Formula & Space group & Functional & Remark & Calculated minimum direct band gap [eV] & measured \\
\hline
Nb2O3I2Br2 & No. 5 & DFT-HSE06 & - & 1.63 & - \\
cesium gold phosphide (Cs3Au3P2) & No. 166 & r2SCAN+rVV10 & - & 1.55 & - \\
K3Na3NO2Br5 & No. 8 & DFT-HSE06 & - & 4.69 & - \\
BaGe3Te4 & R-3m & DFT-HSE06 & - & 1.24 & - \\
Li11Si6As5Te22 & No. 5 & DFT-HSE06 & - & 0.99 & - \\
Na2HgSnTe4 & I-4 & DFT-HSE06 & - & 1.65 & - \\
strontium lead fluoride (SrPb2F6) & No. 139 & DFT-HSE06 & - & 6.08 & - \\
Cs2CdP2O7 & Pnma & DFT-HSE06 & - & 5.32 & - \\
orthorhombic PdS2 & Pbca & DFT-HSE06 & - & 1.98 & - \\
Cs2GeBrCl3 & Cm & DFT-HSE06 & - & 2.88 & - \\
CuSCN & No. 186 & DFT-r2SCAN & - & 2.66 & CuSCN (rhombohedral beta-CuSCN, R3m): smallest direct gap = 3.84 eV (film, UV-vis absorption) \\
Ruddlesden–Popper TiNdNaO4 & No. 129 & DFT-r2SCAN & 4f levels left out & 3.13 & - \\
LiNa2SbSe3 & No. 198 & DFT-HSE06 & - & 2.76 & - \\
anti-bixbyite Mg3P2 & - & DFT-HSE06 & - & 2.24 & band gap = 1.6 eV (approximate value) \\
TiHf2GeO8 & No. 82 & DFT-HSE06 & - & 5.30 & - \\
NaWNF4 & Cc & DFT-HSE06 & - & 4.18 & - \\